DFT results

Within PET-OMat-S (machine-learned potential), HfZr2MoN4 [P2/m, no. 10] is found to have a GH of 110.5 GPa, a Young's modulus (Voigt–Reuss–Hill average) of 289.9 GPa, a polycrystalline Poisson's ratio ν (Hill average) of 0.312, a polycrystalline P-wave velocity of 6.608 km/s, a polycrystalline transverse sound velocity of 3.454 km/s and a Debye temperature (elastic) of 509.7 K. K3RbBeAs2 [R3m, no. 160] was studied in DFT-PBEsol, where its GH equals 8.04 GPa, its Young's modulus (Voigt–Reuss–Hill average) equals 20.75 GPa, its elastic modulus C11 equals 29.89 GPa, its elastic modulus C12 equals 10.89 GPa and its elastic modulus C13 equals 6.32 GPa. Within vdW-DF-cx, PtSbTe [Pmn21] is found to have a computed band-gap energy of 0.00 eV. SiC2N4 [Pn-3m] (at 3 GPa) was studied in DFT-PBEsol, where its computed smallest direct gap equals 4.290 eV. MgBeSn2As4 [I-4, no. 82] was studied in DFT-r2SCAN, where its softest optical mode frequency at q = 0 (negative if unstable) equals 74.10 cm⁻¹. Within vdW-DF3-opt1, PtNiCuRu [Pmmm, no. 47] is found to have a density of states within about 0.4 eV of the Fermi energy of 1.499 states/eV per atom. WOF3 [Cmcm, no. 63] ((100) biaxial strain, ε = +1.6%) was studied in r2SCAN+rVV10 (remark: without LO-TO splitting), where its top zone-centre optical mode equals 817 cm⁻¹. Within DFT-r2SCAN, Ta2W3Ge [R-3m, no. 166] is found to have an electron-phonon resistivity at 300 K of 20.5 μΩ-cm. Within DFT-r2SCAN, Rb2SCl6 [Fm-3m, no. 225] is found to have a me* of 0.57 m_0. Within DFT-r2SCAN, In3GaNAs3 [Cm, no. 8] (remark: doubtful: the cell and its end members may not have kept one structure) is found to have an energy of mixing ΔE_mix (reference states: Ga4NAs3 and In4NAs3, both in space group Cm) of 84.02 meV per atom. ZnBe4S2Se3 [Imm2, no. 44] was studied in PET-MAD-S 1.6 (machine-learned potential), where its GH equals 53.13 GPa, its Young's modulus (Voigt–Reuss–Hill average) equals 130.6 GPa, its polycrystalline Poisson's ratio ν (Hill average) equals 0.229, its polycrystalline P-wave velocity equals 6.206 km/s, its polycrystalline transverse sound velocity equals 3.679 km/s and its Debye temperature (elastic) equals 471.5 K. Within PET-OMat-S (machine-learned potential), Pd2AgB [R3m, no. 160] is found to have a compression modulus of 117 GPa. Ge9C [R3m, no. 160] (uniaxially strained by +1.6% along [0001], zero transverse strain) was studied in DFT-PBEsol, where its softest optical mode frequency at q = 0 (negative if unstable) equals 47.11 cm⁻¹. Within MS-PBEl, LaCo [R-3m, no. 166] (remark: doubtful: the average over energy may be far from the value at the Fermi level itself, and can even change the other way) is found to have a density of states within about 0.2 eV of the Fermi energy of 1.325 states/eV per atom. KNaNb2O6 [R3m, no. 160] was studied in DFT-PBEsol, where its heat of formation equals -2.57 eV atom⁻¹. TiAgZn2 [Fm-3m, no. 225] was studied in DFT (LDA) (remark: without LO-TO splitting), where its top zone-centre optical mode equals 259 cm⁻¹. Within rVV10, Ti2ZrS4Se2 [P3m1, no. 156] is found to have a density of states within about 0.2 eV of the Fermi energy of 0.215 states/eV per atom. IrRhPt4Al6 [I4/mmm, no. 139] was studied in DFT-HSE06, where its compression modulus equals 186 GPa. Within DFT-PBEsol, YAgS2 [P2/m, no. 10] is found to have a V/N of 22.3 Å^3/atom. AlB4N4P [R3m, no. 160] was studied in DFT-r2SCAN, where its lattice parameter along the a axis equals 2.816 angstrom, its lattice parameter c equals 34.66 angstrom, its volumetric mass density equals 3.291 g/cm³, its mean nearest-neighbour distance equals 1.628 angstrom, its shortest Al–neighbor distance in the first coordination shell equals 1.777 angstrom and its longest Al–X distance (X = first-shell neighbor) equals 1.890 angstrom. Zn2GeO4 [Pbam, no. 55] was studied in r2SCAN+rVV10, where its heat of formation equals -1.74 eV atom⁻¹. Within DFT-PBEsol, TaZr2Mn [Immm, no. 71] is found to have a V/N of 17.5 Å^3/atom. t-LaNbO4 (+1.5% uniaxial deformation along [001]) was studied in DFT-PBEsol, where its V/N equals 13.9 Å^3/atom. Measurements on unstrained LaNbO4 (C2/c) find a volume of 13.95 Å³/atom (diffraction). Rh2In2Sn [P-3m1, no. 164] ((0001) biaxial strain, ε = -1.5%) was studied in HSEsol, where its density of states within about 0.2 eV of the Fermi energy equals 0.312 states/eV per atom, its strain energy equals 7.309 meV per atom and its mean in-plane stress (negative in compression) equals -4.184 GPa.